Compound	Space group	Case	Method	Remark	Result	lab value
PdPtNi2GeSi	P4mm, no. 99	-	DFT (PBEsol)	-	B_0 210 GPa	-
LiZn2GaCd	I-4m2, no. 119	-	r2SCAN meta-GGA	-	lowest zone-centre optic mode frequency (negative when imaginary) 62.69 cm^-1	-
SrLaAgSSe2	Cmcm, no. 63	-	vdW-DF-C09	-	average electron effective mass 0.77 m0	-
MgPd5As	P4/mmm, no. 123	-	r2SCAN+D3(BJ)	-	density of states within about 0.2 eV of the Fermi energy 0.311 states/eV per atom	-
Y2Ir2Cd	Immm, no. 71	-	r2SCAN meta-GGA	-	density of states within about 0.2 eV of the Fermi energy 0.572 states/eV per atom; polarization-averaged intraband plasma energy 3.165 eV; direction-averaged ρλ 20.89 10⁻¹⁶ Ω m²	-
Ba2SbZnN	P4/mmm	-	DFT (PBEsol)	-	lowest zone-centre optic mode frequency (negative when imaginary) -28.79 cm^-1	-
Sc2GaZr3N6	C2/m, no. 12	-	HSE06 hybrid DFT	-	heat of formation -1.6 eV atom⁻¹	-
ordered In0.8Al0.2P0.8Sb0.2	Imm2, no. 44	uniaxial strain ∥ [010]: +0.75%	DFT-LDA	-	cell volume per atom 25 A^3/atom	-
ordered ZnGa0.5Al0.5	C2/m, no. 12	P = 16 GPa	DFT-LDA	-	density of states within about 0.2 eV of the Fermi energy 0.267 states/eV per atom; average v_F 14.15 10⁵ m/s	-
L12 Fe3Ge	-	+1.6% isotropic strain within the (001) plane	HSE06 hybrid DFT	-	cell volume per atom 13 A^3/atom	unstrained Fe3Ge (P63/mmc): volume = 12.21 Å³/atom (diffraction)
Na2Al2P2S	C2/m, no. 12	-	DFT (PBEsol)	-	G_H 21.96 GPa; Young's modulus (Voigt–Reuss–Hill average) 55.27 GPa; Poisson's ratio (Hill) 0.258; longitudinal wave velocity of the polycrystalline aggregate 5.569 km/s; transverse elastic wave velocity in the polycrystal 3.180 km/s	-
Na2PdO3	C2/m	-	B1WC	-	computed E_g^dir 2.807 eV	-
KRbCaZn2Se4	Cm	-	HSE06 hybrid DFT	-	computed E_g^dir 2.831 eV	-
Mg2NiAu3	R-3m, no. 166	-	DFT-LDA	-	density of states within about 0.2 eV of the Fermi energy 0.463 states/eV per atom	-
Nb2BSb	P63/mmc, no. 194	lattice fixed to that of Nb2BAs	r2SCAN meta-GGA	-	density of states within about 0.2 eV of the Fermi energy 0.300 states/eV per atom	-
PtAg	P-6m2, no. 187	-	DFT (PBEsol)	without LO-TO splitting	maximum zone-center phonon frequency (no LO-TO splitting) 188 cm^-1	-
CrB-type NiB	-	-	HSE06 hybrid DFT	doubtful: it includes the strain energy of another functional's geometry	heat of formation -0.2 eV atom⁻¹	formation enthalpy = -46 kJ/mol (quoted from thermochemical reference data)
Sr2HfAlO6	Fm-3m, no. 225	-	MACE-MPA-0 (machine-learned potential)	-	B_0 149 GPa	-
ordered Ba0.5Sr0.5LuSe3	Cm, no. 8	-	r2SCAN meta-GGA	-	heat of formation -1.9 eV atom⁻¹	-
Mg3Y2La	P4/mmm, no. 123	lattice fixed to that of Mg3Y2Sc	DFT (PBEsol)	-	lowest zone-centre optic mode frequency (negative when imaginary) 85.13 cm^-1	-
Zr4CuZn	P4/mmm, no. 123	lattice fixed to that of Ti4CuZn	OFR2	-	density of states within about 0.2 eV of the Fermi energy 0.776 states/eV per atom	-
Sr5CaO6	C2/m	-	r2SCAN meta-GGA	-	cell volume per atom 17 A^3/atom	-
TiNbSiC	P63mc, no. 186	-	DFT (PBEsol)	-	lowest zone-centre optic mode frequency (negative when imaginary) 103.5 cm^-1; phonon-induced electrical resistivity parallel to the basal plane at 300 K 12.42 μΩ-cm; c-axis resistivity due to electron-phonon scattering at 300 K 28.05 μΩ-cm; e-ph coupling constant 0.311; mean free path l_e of conduction electrons at 300 K 9.637 nm	-
Ag2Cu3	C2/m, no. 12	lattice fixed to that of Pd2Cu3	DFT (PBEsol)	-	density of states within about 0.2 eV of the Fermi energy 0.278 states/eV per atom; polarization-averaged intraband plasma energy 9.033 eV; direction-averaged ρλ 7.299 10⁻¹⁶ Ω m²	-